compound, symmetry, case, lab value, method, remark, result
RuCoCuAl₃, "Amm2, no. 38", -, -, GGA-PBE, -, density of states within about 0.2 eV of the Fermi energy 0.446 states/eV per atom; spin polarisation near the Fermi level -6.53 %; largest on-site spin moment 0.432 Bohr magnetons
Mo2CoS4, C2/m, "(001) surface, 16.1 Å film", -, GGA-PBE, -, density of states within about 0.2 eV of the Fermi energy 0.600 states/eV per atom
In₃Al₃Sb₂PAs₃, "P31m, no. 157", -, -, PET-OMat-S+D3(BJ) (machine-learned potential), -, shear modulus (VRH average) 27.82 GPa; aggregate Young's modulus Y (VRH) 72.04 GPa; max. Γ phonon freq. (computed cell) 401.1 cm⁻¹; ΔH_mix relative to InAlPAs (P3m1) and InAlSbAs (P3m1) -12.20 meV atom⁻¹; νH 0.295; HV (empirical estimate) 4.201 GPa
Fe3Ge, Pm-3m, "(111) surface, 10.5 Å film", -, MACE-MPA-0 (machine-learned potential), -, surface energy σ 1.62 J/m2
laitakarite (Bi₄Se₃), -, "neutral Bi-on-Se antisite (BiSe) (6-fold site), 28-atom cell, Se-rich", -, PBE+D3(BJ), doubtful, defect formation enthalpy ΔHf 1.96 eV
In₂Ga₂SeS₃, -, free-standing 2D crystal, -, PBEsol+D3, -, electron effective mass m* 0.20 m_e
bulk Janus 3R-MoSSe, -, "free-standing 2D crystal, 2 layers", -, MACE-MPA-0+D3(BJ) (machine-learned potential), -, cleavage energy 0.58 J/m2
Zn4SeS3, P-43m, "Ga substituting for Zn, 1 in 16", -, r²SCAN, -, net magnetic moment of the simulation cell (spin only) 0.926 Bohr magnetons; largest on-site spin moment 0.202 Bohr magnetons
TaNb₂CN₂ (010), "Imm2, no. 44", 6.6 Å film, -, GGA-PBEsol, -, vacuum work function 3.01 eV
alpha-Sr₂VO₄ (001), -, 6.4 Å film, -, GGA-PBEsol, doubtful: it includes the strain energy of another functional's geometry, surface energy σ 0.70 J/m2
Cu₃In₂GaSe₆, "P4̄m2, no. 115", "neutral In-on-Cu antisite (InCu) (site 2 of 2), 24-atom cell, from the pure elements", -, PET-OMat-S (machine-learned potential), -, defect formation enthalpy ΔHf 1.13 eV
2H-WS2, P63/mmc, -, "formation enthalpy = -259.4 kJ/mol (hexagonal, 298 K)", LDA, doubtful: it includes the strain energy of another functional's geometry, enthalpy of formation -1.02 eV atom⁻¹
IrAl₂, "P4/mmm, no. 123", "Fe substitutional on Al (FeAl), 1 in 16", -, GGA-PBE, -, a 4.280 Å; cell length c 2.811 Å; mean dopant-site bond length (CN = 10) 2.729 Å; volumetric strain based on volume per atom -0.471 %
PtNiAlAs, "Pmn2₁, no. 31", -, -, PET-OMat-S (machine-learned potential), -, shear modulus (VRH average) 32.70 GPa; aggregate Young's modulus Y (VRH) 90.56 GPa
Nb₂C, "P3̄m1, no. 164", -, -, PET-OMAD-S (machine-learned potential), -, volume per atom 13.8 Å³ per atom
Al₂Si₂O₇ (001), "C2/c, no. 15", 8.8 Å film, -, GGA-PBEsol, -, electron affinity (EA) 2.21 eV
MgZn₃O₄, "P4̄3m, no. 215", -, "MgZn3O4 (alloy, P63mc): band gap = 3.83 eV (film, optical absorption)", PBE0@PBE, -, calculated band gap 3.85 eV
CaFCl, "P6₃/mmc, no. 194", "neutral F vacancy (VF), 24-atom cell", -, GGA-PBE, -, net magnetic moment of the simulation cell (spin only) 1 Bohr magnetons; largest on-site spin moment 0.054 Bohr magnetons
Hf₃Ge₂, "P4/mbm, no. 127", -, -, GGA-PBEsol, -, density of states within about 0.2 eV of the Fermi energy 0.684 states/eV per atom
LaYTa₂O₈, "P2, no. 3", -, -, HSE06@PBE, -, calculated largest gap near EF 5.858 eV; calculated highest occupied to lowest unoccupied eigenvalue gap 5.858 eV
Pb2RuFeO6, Fm-3m, -, -, MACE-MPA-0 (machine-learned potential), not the ground state, νH 0.349; longitudinal wave velocity of the polycrystalline aggregate 5.237 km s⁻¹; polycrystalline transverse sound velocity 2.524 km s⁻¹; Debye temperature from elastic constants 362.0 K
TiAl₂ (010), "Cmmm, no. 65", 18.1 Å film, -, LDA, -, surface energy σ 1.92 J/m2
Ta₃Al₅, "P4/mmm, no. 123", "Si substitutional on Al (SiAl) (next to 8 Al and 4 Ta), 20% Si", -, GGA-PBE, -, density of states within about 0.4 eV of the Fermi energy 0.510 states/eV per atom
SnSe₂, -, "neutral Sn-on-Se antisite (SnSe) in a sheet, under +0.5% of biaxial strain in its plane, 36-atom cell, Se-rich", -, PET-OMat-S+D3(BJ) (machine-learned potential), -, defect formation enthalpy ΔHf 1.62 eV
Al₂Cu (001), "Immm, no. 71", 8.3 Å film, -, GGA-PBEsol, -, nearest-neighbor distance averaged over all atoms 2.656 Å; film thickness measured between the outermost atomic centers 6.806 Å; closest atom–atom distance 2.652 Å
Zr₃C₂, "R3̄c, no. 167", -, -, vdW-DF-cx, -, density of states within about 0.4 eV of the Fermi energy 0.623 states/eV per atom
ZnSiP₂ (112̄0), "R3m, no. 160", 7.6 Å film, "bulk ZnSiP2 (I-42d): band gap = 2.08 eV (300 K, pseudodirect, reflectance spectra)", GGA-PBEsol, -, calculated band gap 0.51 eV
CdTe (110), -, 4.7 Å film, -, LAK, doubtful: it includes the strain energy of another functional's geometry, surface energy σ 0.24 J/m2
Fe₅PtNi₄ (110), "Pmmm, no. 47", 8.4 Å film, -, GGA-PBE, -, net spin moment 1.71 μB per atom
In₃GaSe₄, "P3m1, no. 156", "neutral interstitial F atom (Fᵢ), 32-atom cell", -, LDA, -, calculated highest occupied to lowest unoccupied eigenvalue gap 0.000 eV
Sc₅InN₆, "C2/m, no. 12", -, -, GGA-PBE, -, volume per atom 11.8 Å³ per atom
AlB2-type ZrB₂ (112̄0), -, 6.3 Å film, -, LDA, "doubtful: the k-mesh, or the interpolation on it, may be too coarse", density of states within about 0.2 eV of the Fermi energy 0.397 states/eV per atom